Calculated properties

crystal  space group  case  functional  remark  result  experimental value
SrBrCl  F-43m, no. 216  -  GGA-PBEsol  -  shear modulus (Hill average) 10.57 GPa; Young's modulus (Hill average) 28.77 GPa; highest zone-centre vibration of the computed cell 164.5 cm⁻¹; energy of mixing from SrCl2 and SrBr2 in the Fm-3m structure 16.67 meV/atom; Poisson's ratio (Hill average) 0.361; longitudinal speed of sound in a polycrystal 3.609 km/s  -
Pd5Mg  Cmmm, no. 65  -  HSE  -  computed band gap 0.0 eV  -
TaRuAl  Cmcm, no. 63  -  r2SCAN+SOC  -  density of states within about 0.2 eV of the Fermi level 0.358 states/eV per atom  -
CaAl2S4  I422, no. 97  -  MACE-MPA-0+D3(BJ) (machine-learned potential)  without LO-TO splitting  highest zone-center phonon frequency 510 cm-1  -
normal spinel MgAl2O4  -  -1.5% uniaxial strain along [111]  r²SCAN  -  lowest optical phonon at the zone centre (negative if imaginary) 268.9 cm⁻¹; mean lattice thermal conductivity at 300 K 39.67 W/(m K); lattice thermal conductivity across the c axis at 300 K 39.00 W/(m K); lattice thermal conductivity along the c axis at 300 K 41.00 W/(m K); mean lattice thermal conductivity at 300 K with a single isotope of each element 40.18 W/(m K)  unstrained MgAl2O4 (spinel, Fd-3m): thermal conductivity = 0.15 W/(cm K) (single crystal, 298 K), thermal conductivity = 15.1 W/(m K) (ceramic)
Sr3VPO8  R3m, no. 160  -  HISS  -  volume 13 Å³/atom  -
Cd3HgZn2Te6  Cm  +3% biaxial strain in the (100) plane  GGA-PBEsol  -  lowest optical phonon at the zone centre (negative if imaginary) 26.79 cm⁻¹  -
Ru4ZrGe3  Im-3m, no. 229  -  r²SCAN  -  density 10.29 g/cm³; mean distance to the nearest neighbour 2.654 Å; lattice constant a 6.129 Å; mean distance from Ge to its 8 nearest neighbours 2.654 Å; mean distance from Zr to its 8 nearest neighbours 2.654 Å  -
InAsO4  Cmmm, no. 65  -  DFT-LDA  -  shear modulus (Hill average) 80.92 GPa; Young's modulus (Hill average) 213.0 GPa; Poisson's ratio (Hill average) 0.316; longitudinal speed of sound in a polycrystal 6.853 km/s; transverse speed of sound in a polycrystal 3.554 km/s; elastic Debye temperature 533.2 K  -
Y3BiS4Se2  Pm, no. 6  -  DFT-LDA  doubtful: it includes the strain energy of another functional's geometry  formation energy -1.6 eV/atom  -
Ruddlesden-Popper Ba2SnO4  I4/mmm  +1% uniaxial strain along [110]  MACE-MPA-0 (machine-learned potential)  -  volume 17 Å³/atom  unstrained Ba2SnO4 (I4/mmm): volume = 16.17 Å³/atom (diffraction)
PbGe2Si5  Pmm2, no. 25  -  GGA-PBEsol  -  computed band gap 0.0 eV  -
Zn3N2  R-3c  -  GGA-PBEsol  -  volume 11 Å³/atom  -
tetragonal YC2  I4/mmm, no. 139  -  PET-OMat-S (machine-learned potential)  -  volume 14 Å³/atom  volume = 13.95 Å³/atom (diffraction)
BSeCl  Amm2, no. 38  -  HSE06+D3  -  volume 26 Å³/atom  -
Ta7Mo  Cmmm, no. 65  -0.8% biaxial strain in the (010) plane  HSE  -  density of states within about 0.2 eV of the Fermi level 0.965 states/eV per atom; energy relative to the unstrained cell 1.718 meV/atom; mean in-plane stress, positive in tension -2.281 GPa  -